Calculated properties

GaAlSe₃ (space group Cc, No. 9), at 600 K by r2SCAN+rVV10 -> phonon thermal conductivity along the a axis 3.0 W/(m K), κ_ph ∥ b 2.4 W/(m K), κ_lat (c axis) 3.4 W/(m K)
CrAsSe3 (space group Pnma), at 300 K by r2SCAN+rVV10 -> phonon thermal conductivity along the a axis 1.5 W/(m K), κ_ph ∥ b 7.2 W/(m K), κ_lat (c axis) 0.88 W/(m K)
Cu3SbS4 (space group Pmn21), at 300 K by r2SCAN meta-GGA -> phonon thermal conductivity along the a axis 5.6 W/(m K), κ_ph ∥ b 5.2 W/(m K), κ_lat (c axis) 5.6 W/(m K) [experimental value: Cu3SbS4 (I-42m): thermal conductivity = 2.7 W/(m K) (300 K), thermal conductivity = 3.96 W/(m K) (polycrystal, 300 K)]
NiGa2S4 (space group C2), at 600 K by r2SCAN meta-GGA -> phonon thermal conductivity along the a axis 1.9 W/(m K), κ_ph ∥ b 1.9 W/(m K), κ_lat (c axis) 2.4 W/(m K)
Nd₃Si₂O₈Cl (space group C2/c, No. 15), at 600 K by r2SCAN meta-GGA -> lattice thermal conductivity 1.1 W/(m K), isotopically pure lattice thermal conductivity 1.2 W/(m K), κ_L at 100 nm grain size 1.1 W/(m K), lattice thermal diffusivity (D_lat) 0.43 mm²/s, volumetric heat capacity at constant volume 2.65 MJ/(m³ K), specific-heat-weighted anharmonic phonon linewidth in percent of frequency 7.0
Mg₃BN₃ (space group P6₃/m, No. 176), at 600 K by r2SCAN meta-GGA -> lattice thermal conductivity 6.6 W/(m K), isotopically pure lattice thermal conductivity 6.7 W/(m K), κ_L at 100 nm grain size 5.0 W/(m K), lattice thermal diffusivity (D_lat) 1.8 mm²/s, volumetric heat capacity at constant volume 3.60 MJ/(m³ K), specific-heat-weighted anharmonic phonon linewidth in percent of frequency 2.7
Ca₂MgSb₂ (space group Cmc2₁, No. 36), at 300 K by r2SCAN+rVV10 -> phonon thermal conductivity along the a axis 2.5 W/(m K), κ_ph ∥ b 1.6 W/(m K), κ_lat (c axis) 1.6 W/(m K)
PdTiO₄ (space group Cmmm, No. 65), at 300 K by r2SCAN meta-GGA -> lattice thermal conductivity 18 W/(m K), isotopically pure lattice thermal conductivity 19 W/(m K), κ_L at 100 nm grain size 13 W/(m K), lattice thermal diffusivity (D_lat) 6.4 mm²/s, volumetric heat capacity at constant volume 2.88 MJ/(m³ K), specific-heat-weighted anharmonic phonon linewidth in percent of frequency 2.6
Al₄Cr₂O₉ (space group P3̄c1, No. 165), at 300 K by r2SCAN+U -> lattice thermal conductivity 28 W/(m K), isotopically pure lattice thermal conductivity 28 W/(m K), κ_L at 100 nm grain size 14 W/(m K), lattice thermal diffusivity (D_lat) 9.1 mm²/s, volumetric heat capacity at constant volume 3.06 MJ/(m³ K), specific-heat-weighted anharmonic phonon linewidth in percent of frequency 0.66
WMoO₄ (space group Cmmm, No. 65), at 300 K by r2SCAN+U -> phonon thermal conductivity along the a axis 26 W/(m K), κ_ph ∥ b 27 W/(m K), κ_lat (c axis) 66 W/(m K)
Sr2HfSnO6 (space group P21/c), at 600 K by r2SCAN meta-GGA -> lattice thermal conductivity 2.6 W/(m K), isotopically pure lattice thermal conductivity 2.6 W/(m K), κ_L at 100 nm grain size 2.2 W/(m K), lattice thermal diffusivity (D_lat) 0.89 mm²/s, volumetric heat capacity at constant volume 2.90 MJ/(m³ K), specific-heat-weighted anharmonic phonon linewidth in percent of frequency 5.5
LiBaP (space group P6₃/mmc, No. 194), at 600 K by r2SCAN+rVV10 -> lattice thermal conductivity 1.7 W/(m K), isotopically pure lattice thermal conductivity 1.7 W/(m K), κ_L at 100 nm grain size 1.2 W/(m K), lattice thermal diffusivity (D_lat) 1.0 mm²/s, volumetric heat capacity at constant volume 1.59 MJ/(m³ K), specific-heat-weighted anharmonic phonon linewidth in percent of frequency 5.9
YVO₃ (space group P6₃cm, No. 185), at 300 K by r2SCAN+U -> lattice thermal conductivity 11 W/(m K), isotopically pure lattice thermal conductivity 11 W/(m K), κ_L at 100 nm grain size 6.2 W/(m K), lattice thermal diffusivity (D_lat) 4.2 mm²/s, volumetric heat capacity at constant volume 2.60 MJ/(m³ K), specific-heat-weighted anharmonic phonon linewidth in percent of frequency 1.8
Ca₂Ga₂O₂Se₃ (space group P3̄m1, No. 164), at 600 K by r2SCAN+rVV10 -> lattice thermal conductivity 3.8 W/(m K), isotopically pure lattice thermal conductivity 3.8 W/(m K), κ_L at 100 nm grain size 2.7 W/(m K), lattice thermal diffusivity (D_lat) 1.9 mm²/s, volumetric heat capacity at constant volume 1.94 MJ/(m³ K), specific-heat-weighted anharmonic phonon linewidth in percent of frequency 2.8
MgB₁₂C₂ (space group Imma, No. 74), at 600 K by r2SCAN meta-GGA -> lattice thermal conductivity 17 W/(m K), isotopically pure lattice thermal conductivity 19 W/(m K), κ_L at 100 nm grain size 12 W/(m K), lattice thermal diffusivity (D_lat) 3.9 mm²/s, volumetric heat capacity at constant volume 4.44 MJ/(m³ K), specific-heat-weighted anharmonic phonon linewidth in percent of frequency 0.70
LaAlIrO₆ (space group P3̄1c, No. 163), at 300 K by r2SCAN meta-GGA -> lattice thermal conductivity 4.8 W/(m K), isotopically pure lattice thermal conductivity 4.8 W/(m K), κ_L at 100 nm grain size 3.6 W/(m K), lattice thermal diffusivity (D_lat) 2.0 mm²/s, volumetric heat capacity at constant volume 2.39 MJ/(m³ K), specific-heat-weighted anharmonic phonon linewidth in percent of frequency 1.5
LiCrCl₄ (space group Imma, No. 74), at 300 K by r2SCAN+U -> lattice thermal conductivity 2.6 W/(m K), isotopically pure lattice thermal conductivity 2.6 W/(m K), κ_L at 100 nm grain size 2.1 W/(m K), lattice thermal diffusivity (D_lat) 1.5 mm²/s, volumetric heat capacity at constant volume 1.74 MJ/(m³ K), specific-heat-weighted anharmonic phonon linewidth in percent of frequency 4.4
K₂ZrGe₂O₇ (space group C2/c, No. 15), at 600 K by r2SCAN meta-GGA -> lattice thermal conductivity 1.4 W/(m K), isotopically pure lattice thermal conductivity 1.4 W/(m K), κ_L at 100 nm grain size 1.4 W/(m K), lattice thermal diffusivity (D_lat) 0.54 mm²/s, volumetric heat capacity at constant volume 2.64 MJ/(m³ K), specific-heat-weighted anharmonic phonon linewidth in percent of frequency 7.0
Bi2FeSnO6 (space group P21/c), at 300 K by r2SCAN+U -> phonon thermal conductivity along the a axis 1.8 W/(m K), κ_ph ∥ b 1.6 W/(m K), κ_lat (c axis) 1.9 W/(m K)
sillenite-type Bi₁₂SiO₂₀, at 300 K by r2SCAN meta-GGA -> lattice thermal conductivity 0.85 W/(m K), isotopically pure lattice thermal conductivity 0.86 W/(m K), κ_L at 100 nm grain size 0.80 W/(m K), lattice thermal diffusivity (D_lat) 0.42 mm²/s, volumetric heat capacity at constant volume 2.05 MJ/(m³ K), specific-heat-weighted anharmonic phonon linewidth in percent of frequency 5.4
LuCuS2 (space group P3m1), at 300 K by r2SCAN meta-GGA -> lattice thermal conductivity 5.5 W/(m K), isotopically pure lattice thermal conductivity 5.5 W/(m K), κ_L at 100 nm grain size 2.9 W/(m K), lattice thermal diffusivity (D_lat) 2.8 mm²/s, volumetric heat capacity at constant volume 1.98 MJ/(m³ K), specific-heat-weighted anharmonic phonon linewidth in percent of frequency 3.1
Ba₂Ca(BO₃)₂ (space group C2/m, No. 12), at 300 K by r2SCAN meta-GGA -> lattice thermal conductivity 2.7 W/(m K), isotopically pure lattice thermal conductivity 2.7 W/(m K), κ_L at 100 nm grain size 2.0 W/(m K), lattice thermal diffusivity (D_lat) 1.3 mm²/s, volumetric heat capacity at constant volume 2.10 MJ/(m³ K), specific-heat-weighted anharmonic phonon linewidth in percent of frequency 3.2
AgZnGaF6 (space group P-31c), at 300 K by r2SCAN meta-GGA -> lattice thermal conductivity 1.6 W/(m K), isotopically pure lattice thermal conductivity 1.6 W/(m K), κ_L at 100 nm grain size 1.5 W/(m K), lattice thermal diffusivity (D_lat) 0.62 mm²/s, volumetric heat capacity at constant volume 2.61 MJ/(m³ K), specific-heat-weighted anharmonic phonon linewidth in percent of frequency 4.5
layered perovskite Rb₂NiF₄, at 300 K by r2SCAN+U -> lattice thermal conductivity 3.0 W/(m K), isotopically pure lattice thermal conductivity 3.0 W/(m K), κ_L at 100 nm grain size 2.1 W/(m K), lattice thermal diffusivity (D_lat) 1.3 mm²/s, volumetric heat capacity at constant volume 2.30 MJ/(m³ K), specific-heat-weighted anharmonic phonon linewidth in percent of frequency 4.3